DFT results

Crystal & Case & Functional & Result & measured \\
\hline
cubic barium zirconate & Ta incorporated on the Zr sublattice (Ta(Zr)), x_Ta = 25% & rSCAN & theoretical maximum gap around the Fermi energy 3.534 eV; theoretical HOMO-LUMO gap 0.000 eV & BaZrO3 (Pm-3m): optical gap = 4.76 eV (assuming an indirect gap, at an unstated temperature, from a Tauc plot of transmission, on a single crystal) \\
rock-salt titanium carbide & B incorporated on the C sublattice (B(C)), on 1 of 16 sublattice sites & rSCAN & electronic DOS in a window of about ±0.4 eV centered on the Fermi energy 0.151 states/eV per atom & - \\